Simulation summary

| Crystal | Symmetry | System | experiment | Functional | Remark | Result |
|---|---|---|---|---|---|---|
| tantalum monoarsenide (TaAs) | P-6m2 | (0001) plane strained biaxially by -1.5% | - | PBE | - | strain perpendicular to the (0001) plane 1.228 % |
| YIn3N4 | Pmmm | - | - | PBEsol | - | volumetric mass density 7.798 g/cc; average nearest-neighbor distance 2.333 Å; a-axis length 3.337 Å; cell parameter along the b axis 4.751 Å; c-axis length 6.574 Å; average In-site bond length (6 nearest neighbors) 2.348 Å |
| HfSSe | P3m1 | - | - | HSE06 | - | calculated VBM–CBM gap 1.2 eV |
| HgPbO3 | R32 | - | - | SevenNet-l3i5 (machine-learned potential) | - | volume 15 A^3/atom |
| SnSi3 | Fmm2 | - | - | GFN1-xTB (tight binding) | - | volume 25 A^3/atom |
| KNa7Co2O6 | C2/m | - | - | r2SCAN | - | total magnetic moment per atom 0.0 μ_B/atom |
| LaAu | Cmcm | at 2 GPa | LaAu (Cmcm): a = 3.95, b = 11.2, c = 4.78 Å (on the paper's own axes) | PBEsol | - | a-axis length 3.892 Å; cell parameter along the b axis 11.27 Å; c-axis length 4.721 Å; volumetric mass density 10.77 g/cc; average nearest-neighbor distance 3.082 Å; minimum first-shell distance around Au 3.050 Å |
| NbSiC2 | P3m1 | - | - | PBE | - | stiffness matrix element C33 372.8 GPa; stiffness matrix element C44 38.07 GPa |
| Ga4PAs3 | P3m1 | - | - | PBE | - | a-axis length 4.008 Å; c-axis length 13.21 Å; volumetric mass density 4.830 g/cc; average nearest-neighbor distance 2.447 Å |
| Pt2Ni3Cu5 | C2/m | +1.5% [100] uniaxial strain | - | PBE | doubtful | density of electronic states g(E) within roughly 0.2 eV on either side of the Fermi level 0.661 states/eV per atom |
| orthorhombic lanthanum dititanate | Cmc21 | +1.2% shear, axes [010] and [100] | - | r2SCAN | - | average nearest-neighbor distance 1.973 Å; minimum first-shell distance around La 2.418 Å; d_max from La to its first coordination shell 3.083 Å |
| Ga2TeSe | R3m | at 2 GPa | - | PBE+D3(BJ) | - | dilatation ΔV/V -5.583 % |
| A7 elemental antimony | - | at 1.5 GPa | - | PBEsol | - | dilatation ΔV/V -3.004 % |
| Ni2Si | Pnma | +1.5% biaxial strain in the (001) plane | unstrained Ni2Si (Pnma): volume 10.92 Å³/atom (diffraction) | PET-MAD-S 1.6 (machine-learned potential) | - | volume 11 A^3/atom |
| K2TaAsO6 | Fm-3m | - | - | PBE | - | ΔEf -1.9 eV/atom |
| Li2Pb | Fd-3m | - | - | LDA | - | density of electronic states g(E) within roughly 0.2 eV on either side of the Fermi level 0.449 states/eV per atom |
| EuSiCO | P3m1 | - | - | r2SCAN | - | density of electronic states g(E) within roughly 0.2 eV on either side of the Fermi level 0.832 states/eV per atom; average Fermi velocity 1.762 10⁵ m/s; spin polarization ratio near the Fermi energy 65.58 %; largest on-site spin moment 6.133 μ_B |
| MgPbSSe | R3m | - | - | PBEsol | - | calculated minimum direct band gap 1.044 eV |
| LaNi2BiSi | I4mm | - | - | PBEsol | - | density of electronic states g(E) within roughly 0.2 eV on either side of the Fermi level 0.574 states/eV per atom |
| lanthanum scandium oxide (LaScO3) | P2/m | - | LaScO3 (Pnma): volume 13.31 Å³/atom (diffraction) | PBE | - | volume 14 A^3/atom |
| GeBi2SeTe3 | Imm2 | - | - | LDA | - | volume 31 A^3/atom |
| scandium trichloride (ScCl3) | R-3 | biaxially strained by +4.5% in the (0001) plane, cell otherwise fixed | - | PBE+D3(BJ) | - | wavenumber of the lowest-lying optical phonon at the Brillouin zone centre (negative if imaginary) 70.97 cm⁻¹ |
| CdCaCl4 | - | sheet | - | LDA | - | electron affinity (EA) 4.5 eV |
| Hf3MoSi4 | Pm | - | - | MACE-MPA-0 (machine-learned potential) | - | ΔEf -0.7 eV/atom |